Formula, Symmetry, Case, experiment, Theory, Remark, Result
Ti₂Cr₂CN₃, "Cmm2, orthorhombic", -, -, SCAN+rVV10, doubtful: it includes the strain energy of another functional's geometry, E_form -1.23 eV/atom
Hg₇Al, "Fm3̄m, cubic", -, -, HSE06, -, theoretical VBM–CBM gap 0.00 eV
Pt₂CoAl₃, "P4/mmm, tetragonal", -, -, MACE-MPA-0 (machine-learned potential), -, elastic stiffness c44 75.85 GPa; Poisson's ratio ν_H in the Hill approximation 0.360; aggregate compressional wave velocity V_P 5.170 km s⁻¹; S-wave velocity of the polycrystalline material 2.415 km s⁻¹; Debye characteristic temperature from elastic data 339.6 K
Mn₂NiPd, "P4/nmm, tetragonal", -, -, PBEsol, not the ground state, bulk modulus 178 GPa
BaLaNO, R3m, -2.4% biaxial strain in the (0001) plane, -, HSE06, -, V/N 19.1 Å^3/atom
VMnFeIn, "F4̄3m, cubic", -, -, PBEsol, doubtful, lowest optical phonon frequency at Γ (imaginary shown as negative) 168.8 cm⁻¹
Ba₂AgAuTe₂F₂, "P4̄m2, tetragonal", -, -, rSCAN, -, theoretical direct band gap 1.331 eV
α-PbO, -, "+2.25% shear, axes [100] and [001]", -, TASK, -, effective mass of electrons 0.36 m_e
In₇P₂As₃Sb₂, "R3m, rhombohedral", -, -, r2SCAN, -, V/N 29.5 Å^3/atom
CBr3F, Pnma, at 6 GPa, -, rVV10, -, V/N 20.1 Å^3/atom
PtNi, P213, -, "Ni0.5Pt0.5 (alloy, Fm-3m): saturation moment per atom 0.22 μB (average moment per atom)", r2SCAN+rVV10, -, net magnetic moment μ 0.66 Bohr magnetons per atom
Ti2IrSi2, P4/mbm, -, -, WC, -, average DOS within approximately ±0.2 eV of the Fermi level 0.529 states/eV per atom